DFT results

Cr₂As in P4/nmm, (001) in-plane biaxial strain of -1%; r²SCAN (remark: doubtful); net spin moment 0.00 μB/atom
TiNaSi₂O₆ pyroxene in C2/c, +0.75% axial strain in the [100] direction; GGA-PBE; net spin moment 0.10 μB/atom
VTiO₄ in P2₁/c, -2.4% axial strain in the [100] direction; DFT-LDA; net spin moment 0.16 μB/atom
Pb2MnS3 in C2/m, +0.8% biaxial strain in the (100) plane; GGA-PBEsol; net spin moment 0.00 μB/atom
Cr₂TiGe₆ in C222, (001) in-plane biaxial strain of -3%; GGA-PBE; net spin moment 0.22 μB/atom
lutetium chromite in Pnma, 3 GPa; r²SCAN (remark: not the ground state); net spin moment 0.60 μB/atom
MoCr2CoB3 in Cmcm; GGA-PBE; net spin moment 0.00 μB/atom
Fe₂SSe in P2₁/m; GGA-PBEsol; net spin moment 0.00 μB/atom
VCrAgO₅ in Pmn2₁; r²SCAN; net spin moment 0.25 μB/atom
MnBr2 in P-3m1; LDA (VWN) (remark: not the ground state); net spin moment 1.67 μB/atom
nickel orthotellurate in R3, antiferromagnetic order between adjacent (101̄0) planes; GGA-PBE; net spin moment 0.00 μB/atom
NiPtCo₆ in P6̄m2; r²SCAN; net spin moment 1.49 μB/atom
CaCu3V4O12 in Im-3; GGA-PBE; net spin moment 0.03 μB/atom
orthorhombic lanthanum manganite, (001) biaxial strain, ε∥ = +1.6%, ε⊥ = 0; GGA-PBEsol; net spin moment 0.80 μB/atom
VHI in P6₃/mmc; r²SCAN; net spin moment 1.00 μB/atom
Ni₃Mo₃B in Fd3̄m; GGA-PBE; net spin moment 0.00 μB/atom
VTa₃Se₈ in P3m1; PBE+D3(BJ); net spin moment 0.09 μB/atom
AuMnP in P6̄2m, with the lattice vectors of MnNiP; rev-vdW-DF2; net spin moment 0.44 μB/atom
VGeO₄ in Cmmm, with the lattice vectors of MnGeO₄; GGA-PBE; net spin moment 0.16 μB/atom
MnCo₆O₈ in Fm3̄m; GGA-PBE (remark: not the ground state); net spin moment 1.31 μB/atom
Co5Ge2Si3 in P4/mmm; r²SCAN; net spin moment 0.39 μB/atom
CoPtFe₆ in P4/mmm, (110) in-plane biaxial strain of +1.5%; MS2; net spin moment 2.34 μB/atom
InSbNi₂O₆ in R3, (0001) in-plane biaxial strain of +1%; r²SCAN; net spin moment 0.00 μB/atom
TiZrMn₂O₆ in R3, (0001) in-plane biaxial strain of +1.2%; mBJ (remark: not the ground state); net spin moment 1.00 μB/atom
ZrHfCr₂N₄ in Cmmm, (001) biaxial strain, ε∥ = -4.5%, ε⊥ = 0; WC; net spin moment 0.65 μB/atom
copper(II) chloride in Pnnm; DFT-LDA; net spin moment 0.16 μB/atom
TiSc₃O₆ in P6̄2m, with the lattice vectors of Y₃TiO₆; WC; net spin moment 0.04 μB/atom
spinel zinc thiochromite in Fd3̄m; r²SCAN; net spin moment 0.86 μB/atom [observed: saturation moment per atom 0.8571 μB (single crystal, in a saturating field, 1.5 K, pulsed-field magnetisation)]
B2 ZrCu; rSCAN; net spin moment 0.00 μB/atom
RuSmSi in P4/nmm, (001) in-plane biaxial strain of +2.4%; GGA-PBEsol; net spin moment 2.02 μB/atom [observed: unstrained RuSmSi (P4/nmm): saturation moment per atom 0.05 μB (magnetization)]
CrMoSr₃O₇ in I4mm; PBE+U; net spin moment 0.00 μB/atom
yttrium chromite in Pnma, +1.2% shear deformation between [100] and [001]; GGA-PBEsol (remark: not the ground state); net spin moment 0.60 μB/atom